Computed values

ScIn2GaO6 [R3], +1.5% biaxial strain in the (0001) plane, other dimensions held; MACE-MPA-0 (machine-learned potential); ΔE vs. the undeformed cell: 6.666 meV/atom; average in-plane stress (tensile positive): 5.750 GPa
GeSiO4 [P21], +1% uniaxial strain along [100]; GGA-PBE (remark: doubtful); harmonic mean of the directional hole effective masses: 2.916 m₀
FePd [R-3m], spins alternating (10-11) planes; GGA-PBEsol; mean atomic volume: 13.1 A^3/atom
R-Nb2O5, -1% [100] uniaxial strain; GGA-PBEsol; calculated band gap: 2.18 eV [experiment: unstrained Nb2O5 (U3O8 type): band gap = 3.3 eV]
Al4 S1 Se3 [No. 156]; LDA; effective mass of electrons: 0.47 m₀
LiMnNbO4 [P4322]; GGA-PBE; length of lattice vector a: 6.154 Å; cell length c: 8.695 Å; ρ_calc: 4.413 g/cc; average nearest-neighbor distance ⟨dNN⟩: 1.942 Å [experiment: a = 6.186, c = 8.531 Å (powder, X-ray diffraction)]
As1 Ta1 [No. 194]; PET-OMat-S (machine-learned potential); Hill-averaged shear modulus GH: 100.5 GPa; VRH Young's modulus: 250.9 GPa; total energy with respect to the I41md structure: 110.5 meV/atom
S1 Se1 Zn2 [No. 156]; GGA-PBE; length of lattice vector a: 3.948 Å; cell length c: 6.485 Å; ρ_calc: 4.587 g/cc; average nearest-neighbor distance ⟨dNN⟩: 2.392 Å; minimum nearest-neighbour distance for Zn: 2.360 Å
Ca2 Cl2 Cu1 O2 [No. 139], under biaxial strain of +2.4% in the (001) plane; r²SCAN; density of states within about 0.2 eV of the Fermi energy: 0.137 states/eV per atom; ΔE vs. the undeformed cell: 11.01 meV/atom; average in-plane stress (tensile positive): 4.482 GPa
Hf1 Si8 Ta2 Ti1 [No. 6], under biaxial strain of -1.2% in the (001) plane; PET-OMAD-S (machine-learned potential); ΔE vs. the undeformed cell: 4.103 meV/atom; average in-plane stress (tensile positive): -3.759 GPa
Co1 Fe1 La2 Si2 [No. 115], under biaxial strain of -0.5% in the (100) plane; LDA; density of states within about 0.2 eV of the Fermi energy: 0.517 states/eV per atom
CoAuCuIn [F-43m], -3.6% biaxial strain in the (110) plane; GGA-PBE; magnetic moment: 0.10 Bohr magnetons per atom